Simulation summary

- RuIrGa2 (space group Fm-3m, #225): HSE06 mean atomic volume 13.5 Å³/atom
- MgAgSn (space group F-43m): PET-OMat-S (machine-learned potential) mean atomic volume 23.5 Å³/atom
- Co2IrZn (space group P4/mmm): BEEF-vdW mean atomic volume 12.9 Å³/atom
- TiMo2 (space group Cmmm, #65): HSE06 mean atomic volume 15.5 Å³/atom
- Cd2GeSiAs4 (space group I-4, #82), at 6 GPa: PET-OMAD-S (machine-learned potential) mean atomic volume 22.5 Å³/atom
- SrTiO3 (space group R-3c, #167): vdW-DF3-opt1 mean atomic volume 11.8 Å³/atom; vs experiment: SrTiO3 (Pm-3m): volume = 11.91 Å³/atom (diffraction)
- BaZrO3 (space group I4/mcm, #140): HSE06 mean atomic volume 14.7 Å³/atom; vs experiment: BaZrO3 (Pm-3m): volume = 14.73 Å³/atom (diffraction)
- In4GeSb2Se (space group I-42m, #121): r2SCAN mean atomic volume 32.5 Å³/atom
- CaSc3 (space group P-6m2, #187): r2SCAN-L mean atomic volume 27.6 Å³/atom
- CuBC4N4 (space group P-43m, #215), -2.4% biaxial strain in the (111) plane: PBEsol mean atomic volume 15.3 Å³/atom
- Ag5Si (space group Amm2, #38): PET-OMat-S (machine-learned potential) mean atomic volume 17.2 Å³/atom
- B19 WIr, -0.8% biaxial strain in the (001) plane: r2SCAN mean atomic volume 14.7 Å³/atom; vs experiment: unstrained WIr (Pmma): volume = 14.78 Å³/atom (diffraction)
- NaGeP (space group R3m, #160): PET-OMat-S (machine-learned potential) mean atomic volume 22.2 Å³/atom
- Ti2TaPd (space group P4/mmm, #123): r2SCAN mean atomic volume 16.4 Å³/atom
- GaAl4BAs6 (space group Cm): r2SCAN+D3(BJ) mean atomic volume 21.0 Å³/atom
- NaAlI4 (space group I-4): r2SCAN mean atomic volume 47.4 Å³/atom; vs experiment: NaAlI4 (Pnma): volume = 41.29 Å³/atom (diffraction)